Ga<sub>3</sub>AlIn<sub>2</sub>N<sub>6</sub> (space group P31m), uniaxially strained by -3% along [1-100] by r²SCAN => V/N 12.3 Å3/atom
ZnSnO<sub>2</sub> (space group Pm), external pressure of 4 GPa by GGA-PBE => V/N 14.5 Å3/atom
antiperovskite Y<sub>3</sub>InC, (110)-plane biaxial strain: -2.4% by r²SCAN => V/N 22.9 Å3/atom
alpha-Mg3Bi2 (space group P-3m1) by PBEsol+D3(BJ) => V/N 26.2 Å3/atom
SnNCl (space group P3m1), uniaxially strained by -2% along [1-100] by PBE+D3 => V/N 18.7 Å3/atom
yttrium orthotantalate (space group P4/nbm) by SevenNet-l3i5 (machine-learned potential) => V/N 12.5 Å3/atom [experimental value: YTaO4 (P2/c): volume 12.21 Å³/atom (diffraction)]
CdI2-type magnesium diiodide (space group P-3m1), (0001)-plane biaxial strain: +2% by CHGNet 0.3.0+D3(BJ) (machine-learned potential) => V/N 33.9 Å3/atom [experimental value: unstrained MgI2 (P-3m1): volume 34.18 Å³/atom (150 K, diffraction)]
Co<sub>3</sub>GeSi<sub>2</sub> (space group Cmmm), (010)-plane biaxial strain: -2% by GGA-PBEsol => V/N 10.9 Å3/atom
ordered Mg<sub>0.6</sub>Zn<sub>0.4</sub>O (space group I4/mmm), external pressure of 20 GPa by MACE-MPA-0 (machine-learned potential) => V/N 8.9 Å3/atom
ordered Hf<sub>0.25</sub>Zr<sub>0.5</sub>Ti<sub>0.25</sub>O<sub>2</sub> (space group I-42m) by PET-MAD-S 1.6 (machine-learned potential) => V/N 11.0 Å3/atom
Al<sub>3</sub>B<sub>5</sub>N<sub>8</sub> (space group Pmm2), external pressure of 1 GPa by rev-vdW-DF2 => V/N 10.1 Å3/atom
Ba<sub>3</sub>ZrTi<sub>2</sub>O<sub>9</sub> (space group P4/mmm), (001)-plane biaxial strain: -1% by PET-MAD-S 1.6 (machine-learned potential) => V/N 13.3 Å3/atom
AuCu<sub>2</sub> (space group P-3m1), uniaxially strained by -1% along [0001] by EAM (force field) => V/N 13.1 Å3/atom
Mo<sub>3</sub>Ag (space group P2/m), uniaxially strained by -1.5% along [100] by PET-MAD-S 1.6 (machine-learned potential) => V/N 15.9 Å3/atom
MoReSe<sub>4</sub> (space group P-6m2) by LDA => V/N 19.5 Å3/atom
ordered Ge<sub>0.25</sub>Si<sub>0.75</sub> (space group Pmn2<sub>1</sub>), (001)-plane biaxial strain: -0.75% by Tersoff (force field) => V/N 20.5 Å3/atom
cubic perovskite barium titanium oxide, (111)-plane biaxial strain: +2.4% by rigid-ion Morse (force field) => V/N 13.3 Å3/atom [experimental value: unstrained BaTiO3 (Pm-3m): volume 12.89 Å³/atom (diffraction)]
SnSiC2 (space group P3m1), P3m1 order with 25% unlike pairs by GGA-PBEsol => V/N 13.1 Å3/atom
Co<sub>4</sub>NiSi<sub>10</sub> (space group I4/mmm) by PET-OMat-S (machine-learned potential) => V/N 12.9 Å3/atom
ordered Mo<sub>2</sub>Se<sub>0.5</sub>S<sub>0.5</sub> (space group P-3m1) by optB88-vdW => V/N 16.9 Å3/atom
monoclinic Cr<sub>3</sub>Se<sub>4</sub> (space group C2/m), uniaxially strained by -2% along [010] by MACE-MPA-0 (machine-learned potential) => V/N 20.0 Å3/atom
CdZn3S3Se (space group Pm), +1.5% biaxial strain in the (001) plane by GGA-PBEsol => V/N 21.7 Å3/atom
ZrNi<sub>4</sub>Zn (space group F-43m), (110)-plane biaxial strain: -0.8% by PET-OMat-S (machine-learned potential) => V/N 12.8 Å3/atom
AlBSb<sub>2</sub> (space group R3m) by GGA-PBEsol => V/N 23.4 Å3/atom